Calculated properties

When Ge1 O1 S1 Sr1 [Pbcm] is calculated with r2SCAN shifted to the HSE06 gap, the long-wavelength limit of the optical refractive index n$_{∞}$ is 2.15, the electronic contribution to the dielectric constant is 4.64, the refractive index n (λ = 589 nm) is 2.26, the Δn (long-wavelength limit) is 0.084, the birefringence at 589 nm is 0.110 and the ν$_{d}$ is 15.
When BaMg2As2 [Fddd] is calculated with r2SCAN+rVV10 shifted to the HSE06 gap, the long-wavelength limit of the optical refractive index n$_{∞}$ is 2.83, the electronic contribution to the dielectric constant is 8.04, the refractive index n (λ = 589 nm) is 3.35, the Δn (long-wavelength limit) is 0.150, the birefringence at 589 nm is 0.362 and the direct absorption onset at α = 1 μm⁻¹ is 1.67 eV.
We ran r2SCAN shifted to the HSE06 gap on Cs1 O8 Se2 Tl1 [R-3] and found that its long-wavelength limit of the optical refractive index n$_{∞}$ is 1.76, its electronic contribution to the dielectric constant is 3.09, its refractive index n (λ = 589 nm) is 1.79, its Δn (long-wavelength limit) is 0.013, its birefringence at 589 nm is 0.017 and its ν$_{d}$ is 30.
We ran r2SCAN+U shifted to the HSE06 gap on CsRb2U2O7 [Cmcm] and found that its long-wavelength limit of the optical refractive index n$_{∞}$ is 1.96, its electronic contribution to the dielectric constant is 3.83, its refractive index n (λ = 589 nm) is 2.01, its Δn (long-wavelength limit) is 0.009, its birefringence at 589 nm is 0.002 and its ν$_{d}$ is 25.
When Cd7 P10 [Fdd2] is calculated with r2SCAN shifted to the HSE06 gap, the long-wavelength limit of the optical refractive index n$_{∞}$ is 3.26, the electronic contribution to the dielectric constant is 10.6, the refractive index n (λ = 589 nm) is 3.96, the Δn (long-wavelength limit) is 0.053, the birefringence at 589 nm is 0.040 and the direct absorption onset at α = 1 μm⁻¹ is 1.98 eV.
When LaMg3As3 [R-3] is calculated with r2SCAN+rVV10 shifted to the HSE06 gap, the long-wavelength limit of the optical refractive index n$_{∞}$ is 2.96, the electronic contribution to the dielectric constant is 8.77, the refractive index n (λ = 589 nm) is 3.66, the Δn (long-wavelength limit) is 0.131, the birefringence at 589 nm is 0.511 and the direct absorption onset at α = 1 μm⁻¹ is 2.17 eV.
We ran r2SCAN+rVV10 shifted to the HSE06 gap on C14H10F6N6 [C2/c] and found that its long-wavelength limit of the optical refractive index n$_{∞}$ is 1.73, its electronic contribution to the dielectric constant is 2.98, its refractive index n (λ = 589 nm) is 1.77, its Δn (long-wavelength limit) is 0.342, its birefringence at 589 nm is 0.394 and its ν$_{d}$ is 22.
We ran r2SCAN shifted to the HSE06 gap on Ba2(NO3)(OH)3 [P-62m] and found that its long-wavelength limit of the optical refractive index n$_{∞}$ is 1.66, its electronic contribution to the dielectric constant is 2.76, its refractive index n (λ = 589 nm) is 1.68, its Δn (long-wavelength limit) is 0.096, its birefringence at 589 nm is 0.103 and its ν$_{d}$ is 50. In experiments on it, the size of the birefringence is 0.08 (at 589.6 nm, retardation in a polarizing microscope).
When Ba3CeV2O9 [C2] is calculated with r2SCAN+U shifted to the HSE06 gap, the long-wavelength limit of the optical refractive index n$_{∞}$ is 2.24, the electronic contribution to the dielectric constant is 5.02, the refractive index n (λ = 589 nm) is 2.36, the Δn (long-wavelength limit) is 0.063, the birefringence at 589 nm is 0.127 and the direct absorption onset at α = 1 μm⁻¹ is 2.84 eV.
We ran r2SCAN shifted to the HSE06 gap on O8 P2 Pa1 Rb1 [P-3] and found that its long-wavelength limit of the optical refractive index n$_{∞}$ is 1.64, its electronic contribution to the dielectric constant is 2.69, its refractive index n (λ = 589 nm) is 1.66, its Δn (long-wavelength limit) is 0.026, its birefringence at 589 nm is 0.027 and its ν$_{d}$ is 37.
We ran r2SCAN shifted to the HSE06 gap on Cu2 Na1 Nb1 S4 [Ama2] and found that its long-wavelength limit of the optical refractive index n$_{∞}$ is 2.33, its electronic contribution to the dielectric constant is 5.41, its refractive index n (λ = 589 nm) is 2.51, its Δn (long-wavelength limit) is 0.136, its birefringence at 589 nm is 0.166 and its direct absorption onset at α = 1 μm⁻¹ is 2.96 eV.
We ran r2SCAN shifted to the HSE06 gap on TiTcIrSn [F-43m] and found that its long-wavelength limit of the optical refractive index n$_{∞}$ is 4.83, its electronic contribution to the dielectric constant is 23.3, its refractive index n (λ = 589 nm) is 5.81, its direct absorption onset at α = 1 μm⁻¹ is 0.96 eV, its calculated offset of the absorption onset above the band gap is 0.17 eV and its direct absorption onset at α = 10 μm⁻¹ is 1.81 eV.
We ran r2SCAN+U shifted to the HSE06 gap on Co1 Cu1 F6 Rb2 [Cmmm] and found that its long-wavelength limit of the optical refractive index n$_{∞}$ is 1.59, its electronic contribution to the dielectric constant is 2.52, its refractive index n (λ = 589 nm) is 1.62, its Δn (long-wavelength limit) is 0.087, its birefringence at 589 nm is 0.114 and its ν$_{d}$ is 20.
We ran r2SCAN+U shifted to the HSE06 gap on CsFe(HPO4)F2 [C2221] and found that its long-wavelength limit of the optical refractive index n$_{∞}$ is 1.62, its electronic contribution to the dielectric constant is 2.61, its refractive index n (λ = 589 nm) is 1.64, its Δn (long-wavelength limit) is 0.022, its birefringence at 589 nm is 0.027 and its ν$_{d}$ is 34.
When K1 Li1 Se3 Th1 [Cmcm] is calculated with r2SCAN+rVV10 shifted to the HSE06 gap, the long-wavelength limit of the optical refractive index n$_{∞}$ is 2.31, the electronic contribution to the dielectric constant is 5.33, the refractive index n (λ = 589 nm) is 2.46, the Δn (long-wavelength limit) is 0.184, the birefringence at 589 nm is 0.236 and the ν$_{d}$ is 11.
When O11 Tb2 Te4 [C2/c] is calculated with r2SCAN shifted to the HSE06 gap, the long-wavelength limit of the optical refractive index n$_{∞}$ is 2.08, the electronic contribution to the dielectric constant is 4.33, the refractive index n (λ = 589 nm) is 2.14, the Δn (long-wavelength limit) is 0.232, the birefringence at 589 nm is 0.259 and the ν$_{d}$ is 27.
We ran r2SCAN shifted to the HSE06 gap on Sr2BiAmO6 [P21/c] and found that its long-wavelength limit of the optical refractive index n$_{∞}$ is 2.65, its electronic contribution to the dielectric constant is 7.05, its refractive index n (λ = 589 nm) is 2.92, its Δn (long-wavelength limit) is 0.158, its birefringence at 589 nm is 1.425 and its direct absorption onset at α = 1 μm⁻¹ is 1.71 eV.
We ran r2SCAN+U shifted to the HSE06 gap on Cs1 F7 Mn1 Zr1 [Cmcm] and found that its long-wavelength limit of the optical refractive index n$_{∞}$ is 1.53, its electronic contribution to the dielectric constant is 2.34, its refractive index n (λ = 589 nm) is 1.54, its Δn (long-wavelength limit) is 0.010, its birefringence at 589 nm is 0.010 and its ν$_{d}$ is 75.
We ran r2SCAN shifted to the HSE06 gap on Ba1 Cu1 O3 Y1 [Cmcm] and found that its long-wavelength limit of the optical refractive index n$_{∞}$ is 2.00, its electronic contribution to the dielectric constant is 4.00, its refractive index n (λ = 589 nm) is 2.05, its Δn (long-wavelength limit) is 0.084, its birefringence at 589 nm is 0.103 and its ν$_{d}$ is 26.
When Bi1 Cl6 Cs1 Ge1 [P312] is calculated with r2SCAN+rVV10 shifted to the HSE06 gap, the long-wavelength limit of the optical refractive index n$_{∞}$ is 1.88, the electronic contribution to the dielectric constant is 3.52, the refractive index n (λ = 589 nm) is 1.94, the Δn (long-wavelength limit) is 0.014, the birefringence at 589 nm is 0.019 and the ν$_{d}$ is 19.
We ran r2SCAN+rVV10 shifted to the HSE06 gap on Ca1 Cl6 Cs2 Pu1 [Fm-3m] and found that its long-wavelength limit of the optical refractive index n$_{∞}$ is 1.80, its electronic contribution to the dielectric constant is 3.23, its refractive index n (λ = 589 nm) is 1.81, its direct absorption onset at α = 1 μm⁻¹ is 1.58 eV, its calculated offset of the absorption onset above the band gap is 0.03 eV and its direct absorption onset at α = 10 μm⁻¹ is 3.24 eV.
When Cl2 F1 K1 Mg1 [P4/mmm] is calculated with r2SCAN shifted to the HSE06 gap, the long-wavelength limit of the optical refractive index n$_{∞}$ is 1.61, the electronic contribution to the dielectric constant is 2.59, the refractive index n (λ = 589 nm) is 1.62, the Δn (long-wavelength limit) is 0.056, the birefringence at 589 nm is 0.060 and the ν$_{d}$ is 58.
We ran r2SCAN+rVV10 shifted to the HSE06 gap on As1 S3 Y1 [Ama2] and found that its long-wavelength limit of the optical refractive index n$_{∞}$ is 2.46, its electronic contribution to the dielectric constant is 6.07, its refractive index n (λ = 589 nm) is 2.70, its Δn (long-wavelength limit) is 0.074, its birefringence at 589 nm is 0.196 and its direct absorption onset at α = 1 μm⁻¹ is 2.46 eV.
When K1 Pu1 Te3 Zn1 [Cmcm] is calculated with r2SCAN+rVV10 shifted to the HSE06 gap, the long-wavelength limit of the optical refractive index n$_{∞}$ is 2.54, the electronic contribution to the dielectric constant is 6.44, the refractive index n (λ = 589 nm) is 3.10, the Δn (long-wavelength limit) is 0.206, the birefringence at 589 nm is 0.961 and the direct absorption onset at α = 1 μm⁻¹ is 1.95 eV.
When C$_{14}$H$_{13}$BrN$_{2}$O$_{2}$S [P-1] is calculated with r2SCAN+rVV10 shifted to the HSE06 gap, the long-wavelength limit of the optical refractive index n$_{∞}$ is 1.83, the electronic contribution to the dielectric constant is 3.36, the refractive index n (λ = 589 nm) is 1.90, the Δn (long-wavelength limit) is 0.251, the birefringence at 589 nm is 0.328 and the ν$_{d}$ is 14.
When O6 Sr1 Te1 Zr1 [P-31c] is calculated with r2SCAN shifted to the HSE06 gap, the long-wavelength limit of the optical refractive index n$_{∞}$ is 1.83, the electronic contribution to the dielectric constant is 3.34, the refractive index n (λ = 589 nm) is 1.86, the Δn (long-wavelength limit) is 0.098, the birefringence at 589 nm is 0.106 and the ν$_{d}$ is 43.
We ran r2SCAN shifted to the HSE06 gap on Ca1 F7 V1 [P2$_{1}$/m] and found that its long-wavelength limit of the optical refractive index n$_{∞}$ is 1.71, its electronic contribution to the dielectric constant is 2.93, its refractive index n (λ = 589 nm) is 1.75, its Δn (long-wavelength limit) is 0.056, its birefringence at 589 nm is 0.062 and its ν$_{d}$ is 28.
We ran r2SCAN+rVV10 shifted to the HSE06 gap on Bi1 Cl1 F2 [Cmcm] and found that its long-wavelength limit of the optical refractive index n$_{∞}$ is 2.07, its electronic contribution to the dielectric constant is 4.30, its refractive index n (λ = 589 nm) is 2.14, its Δn (long-wavelength limit) is 0.374, its birefringence at 589 nm is 0.442 and its ν$_{d}$ is 23.
We ran r2SCAN+rVV10 shifted to the HSE06 gap on NaSn(HPO4)F [Pnma] and found that its long-wavelength limit of the optical refractive index n$_{∞}$ is 1.73, its electronic contribution to the dielectric constant is 2.99, its refractive index n (λ = 589 nm) is 1.76, its Δn (long-wavelength limit) is 0.069, its birefringence at 589 nm is 0.078 and its ν$_{d}$ is 31.
When Cr2 Eu1 K1 O8 [C2/m] is calculated with r2SCAN shifted to the HSE06 gap, the long-wavelength limit of the optical refractive index n$_{∞}$ is 1.84, the electronic contribution to the dielectric constant is 3.37, the refractive index n (λ = 589 nm) is 1.89, the Δn (long-wavelength limit) is 0.030, the birefringence at 589 nm is 0.022 and the ν$_{d}$ is 21.
When As1 Ba2 K1 O1 [P4/mmm] is calculated with r2SCAN+rVV10 shifted to the HSE06 gap, the long-wavelength limit of the optical refractive index n$_{∞}$ is 2.63, the electronic contribution to the dielectric constant is 6.91, the refractive index n (λ = 589 nm) is 2.88, the Δn (long-wavelength limit) is 0.261, the birefringence at 589 nm is 0.012 and the direct absorption onset at α = 1 μm⁻¹ is 1.05 eV.
We ran r2SCAN+U+rVV10 shifted to the HSE06 gap on Cl4 Mn1 Ni1 [P2/m] and found that its long-wavelength limit of the optical refractive index n$_{∞}$ is 1.86, its electronic contribution to the dielectric constant is 3.47, its refractive index n (λ = 589 nm) is 1.90, its Δn (long-wavelength limit) is 0.057, its birefringence at 589 nm is 0.062 and its ν$_{d}$ is 35.